Computed values

PBEsol run on Cs3Mn2CrF12 (space group Amm2, No. 38) finished: volume = 17 Å³ per atom
PET-OMat-S (machine-learned potential) run on Al2NP (space group Ima2, No. 46) finished: volume = 15 Å³ per atom
PET-OMat-S (machine-learned potential) run on Ga3P2Sb (space group P3m1, No. 156) finished: volume = 24 Å³ per atom
rigid-ion Morse (force field) run on cubic CaZrO3 (space group Pm-3m), at 3 GPa finished: volume = 14 Å³ per atom; vs measured: CaZrO3 (Pm-3m) at ambient pressure: volume 12.99 Å³/atom (diffraction)
r2SCAN+D3(BJ) run on 2H-TaS2 finished: volume = 20 Å³ per atom; vs measured: volume 19.18 Å³/atom (diffraction)
LDA run on orthorhombic NiGe (space group Pnma, No. 62) finished: volume = 13 Å³ per atom; vs measured: volume 13.40 Å³/atom (diffraction)
PET-OMat-S (machine-learned potential) run on Li2Pb (space group Fd-3m, No. 227) finished: volume = 21 Å³ per atom
SevenNet-l3i5 (machine-learned potential) run on Mg3CdO4 (space group Cm), at 4 GPa finished: volume = 12 Å³ per atom
MACE-MPA-0 (machine-learned potential) run on parkerite-type Pd3Bi2Se2, +1% (010) biaxial strain finished: volume = 23 Å³ per atom
SevenNet-l3i5 (machine-learned potential) run on SrSeO4 (space group F-43m, No. 216) finished: volume = 18 Å³ per atom; vs measured: SrSeO4 (P21/c): volume 14.52 Å³/atom (diffraction)
MACE-MPA-0+D3(BJ) (machine-learned potential) run on SnCdO2 (space group P2_1/m, No. 11) finished: volume = 17 Å³ per atom
PBEsol run on KSc2AgS4 (space group P2/m, No. 10) finished: volume = 20 Å³ per atom
r2SCAN+D3(BJ) run on Al2B4N5P (space group P3m1, No. 156), under 6 GPa pressure finished: volume = 10 Å³ per atom
PET-OMat-S (machine-learned potential) run on YTaO4 (space group P-4m2), at 1.5 GPa finished: volume = 12 Å³ per atom; vs measured: YTaO4 (P2/c) at ambient pressure: volume 12.21 Å³/atom (diffraction)
rev-vdW-DF2 run on Pb2SbTaO6 (space group Pmm2) finished: volume = 16 Å³ per atom
CHGNet 0.3.0 (machine-learned potential) run on Mg2CdZn5Se8 (space group R3m) finished: volume = 25 Å³ per atom
r2SCAN run on SrAg2ZrTe4 (space group Cmm2, No. 35) finished: volume = 32 Å³ per atom
PET-OMat-S (machine-learned potential) run on ordered Nb4NiSn0.5Si0.5 (space group P422, No. 89) finished: volume = 17 Å³ per atom
PBE run on ordered Hf0.25Ti0.25Zr0.5Se2 (space group I-42m, No. 121) finished: volume = 24 Å³ per atom
PBEsol run on PtCu2 (space group I4/mmm, No. 139) finished: volume = 13 Å³ per atom
PBE run on MoSn3S8 (space group R-3m), -1% biaxial strain in the (0001) plane finished: volume = 24 Å³ per atom
PBEsol run on ordered CuAl0.5Ga0.5O2 (space group P-3m1, No. 164), under 3 GPa pressure finished: volume = 10 Å³ per atom
EAM (force field) run on CoAg (space group P-6m2), -3% uniaxial strain along [11-20] finished: volume = 14 Å³ per atom
PBE run on rock-salt ZrN (space group Fm-3m) finished: volume = 12 Å³ per atom; vs measured: volume 11.99 Å³/atom (diffraction)